Computed values

[EAM (force field)] Fe3PtNi8 (Pmmm) (remark: without LO-TO splitting): highest-frequency Γ mode without LO–TO splitting = 307 cm⁻¹
[DFT (PBE)] BAl2As2Sb (Cm): ΔHf = -0.05 eV atom⁻¹
[DFT (PBEsol)] BaCdSbF (P4/nmm): volume = 25.1 Å^3/atom [experimental value: volume 25.53 Å³/atom (200 K, diffraction)]
[DFT (r2SCAN)] LuOs3B2 (P6/mmm), +1.6% biaxial strain in the (10-10) plane: computed electronic band gap = 0.00 eV [experimental value: unstrained LuOs3B2 (CaCu5 type, P6/mmm): band gap 0 eV (a metal, no gap)]
[MACE-MPA-0 (machine-learned potential)] RuCu2Al (Fm-3m): ΔHf = -0.02 eV atom⁻¹
[DFT (LDA)] manganese diselenide (Pa-3): volume = 15.8 Å^3/atom
[DFT (PBEsol)] zirconium orthosilicate (F-43m), -1.5% biaxial strain parallel to (110), zero out-of-plane strain (remark: without LO-TO splitting): highest-frequency Γ mode without LO–TO splitting = 1092 cm⁻¹ [experimental value: unstrained ZrSiO4 (zircon, tetragonal, I41/amd): highest zone-centre phonon 1008 cm⁻¹ (Raman spectroscopy)]
[PET-MAD-S 1.6 (machine-learned potential)] TaSiGe2 (R3m): volume = 22.9 Å^3/atom
[DFT (LDA)] ZrSn3S8, atomically thin sheet, uniaxial ΔL/L0 = -0.75% along the in-plane direction orthogonal to a shortest lattice vector: computed smallest direct gap = 1.107 eV
[DFT (PBE)] YGaAl2O6 (R32), biaxially strained by +3% in the (0001) plane: total energy per atom referenced to zero strain = 21.51 meV/atom, average in-plane stress (tensile positive) = 10.69 GPa
[DFT (PBEsol)] ZnSiO3 (Pbcm): direction-averaged hole mass mh (harmonic mean) = 1.570 mₑ
[DFT (PBEsol)] PdZnPb8 (C222): longest Pb bond length in the first coordination shell = 2.983 Å
[DFT (LDA)] BeHgZn2Te4 (C2), +2.4% biaxial strain in the (001) plane: conduction-band effective mass = 0.07 mₑ
[PET-OMat-S+D3(BJ) (machine-learned potential)] stannic oxide (P4_2/nmc): volume = 11.7 Å^3/atom [experimental value: SnO2 (P42/mnm): volume 11.92 Å³/atom (diffraction)]
[DFT (r2SCAN)] La5YO9 (Cm) (remark: doubtful): direction-averaged hole mass mh (harmonic mean) = 2.341 mₑ
[DFT (PBE)] K6ZnTe4 (P63mc): a-axis length = 10.98 Å, unit-cell edge length c = 8.476 Å, D_calc = 3.040 g/cc, average nearest-neighbor distance = 3.179 Å, shortest Zn–X distance (X in the first shell) = 2.756 Å, longest Zn bond length in the first coordination shell = 2.756 Å